Pt2Te3 [R-3c, No. 167] by optB86b-vdW → atomic volume 25.1 Å³/atom; vs measured: Pt2Te3 (R-3m): volume 23.54 Å³/atom (diffraction)